| Formula | Symmetry | Case | Theory | Remark | Result | observed |
|---|---|---|---|---|---|---|
| Al₂Co₃NiPt₄ | Amm2 | - | DFT-r2SCAN | - | density of states within about 0.2 eV of the Fermi level 0.439 states/eV per atom; spin polarisation near the Fermi level -39.46 %; largest spin moment on one atom 2.044 μB | - |
| AuPdV | Pmmm | -2% axial strain in the [001] direction | DFT-PBEsol | - | density of states within about 0.2 eV of the Fermi level 0.752 states/eV per atom; energy relative to the unstrained cell 4.578 meV/atom; uniaxial stress, positive in tension -5.106 GPa | - |
| V₂W₇ | P-3m1 | - | DFT-r2SCAN | - | density of states within about 0.2 eV of the Fermi level 0.369 states/eV per atom | - |
| Al₃Cu₂ | P-3m1 | under biaxial strain of +1.6% in the (10-10) plane | MN15-L | - | density of states within about 0.2 eV of the Fermi level 0.227 states/eV per atom | - |
| IrRe₃ | Pm-3m | - | DFT (LDA) | - | density of states within about 0.2 eV of the Fermi level 0.731 states/eV per atom; mean Fermi velocity 5.614 10⁵ m/s | - |
| S₃Se₃SnTi₂ | P3m1 | -1% axial strain in the [1-100] direction | BEEF-vdW | - | density of states within about 0.2 eV of the Fermi level 0.195 states/eV per atom; energy relative to the unstrained cell 0.863 meV/atom; uniaxial stress, positive in tension -0.999 GPa | - |
| NiS₆Ti₃ | R-3 | -3% axial strain in the [1-100] direction | AM05 | - | density of states within about 0.2 eV of the Fermi level 0.360 states/eV per atom | - |
| Ni5PdGe3 | Amm2 | - | DFT-r2SCAN | doubtful: it relaxed to a cell whose proportions differ from the given one's by over 8% | density of states within about 0.2 eV of the Fermi level 0.282 states/eV per atom | - |
| Al₃O | P6₃22 | - | DFT-r2SCAN | - | density of states within about 0.2 eV of the Fermi level 0.276 states/eV per atom | - |
| Sb₃Sn | R-3m | -1% axial strain in the [11-20] direction | DFT (LDA) | - | density of states within about 0.2 eV of the Fermi level 0.313 states/eV per atom | - |
| C₂LaRu | Cmcm | sheared by +1.5% between the [001] and [100] axes | DFT-PBEsol | - | density of states within about 0.2 eV of the Fermi level 0.565 states/eV per atom; energy relative to the unstrained cell 1.282 meV/atom; shear stress 1.985 GPa | - |
| Al₃CoHf₂ | Cmmm | - | vdW-DF-C09 | - | density of states within about 0.2 eV of the Fermi level 0.739 states/eV per atom | - |
| NiSe₄Y₅ | I4/m | under biaxial strain of +0.8% in the (001) plane | DFT (LDA) | - | density of states within about 0.2 eV of the Fermi level 0.719 states/eV per atom | - |
| Pb₂V | P6₂22 | - | r2SCAN+rVV10 | not the ground state | density of states within about 0.2 eV of the Fermi level 1.129 states/eV per atom; spin polarisation near the Fermi level 52.28 %; largest spin moment on one atom 3.114 μB | - |
| C₂CaCoOs | I-4m2 | - | r2SCAN+rVV10 | - | density of states within about 0.2 eV of the Fermi level 0.427 states/eV per atom | - |
| AlB2-type chromium diboride | - | under biaxial strain of -1% in the (0001) plane | DFT-PBEsol | - | density of states within about 0.2 eV of the Fermi level 0.760 states/eV per atom; mean Fermi velocity 2.839 10⁵ m/s; spin polarisation near the Fermi level 51.16 %; largest spin moment on one atom 0.707 μB; energy relative to the unstrained cell 1.736 meV/atom; mean in-plane stress, positive in tension -5.190 GPa | unstrained CrB2 (hexagonal C32 (AlB2-type), P6/mmm): ordered moment = 0.5 μB (single crystal, for Cr, neutron scattering) |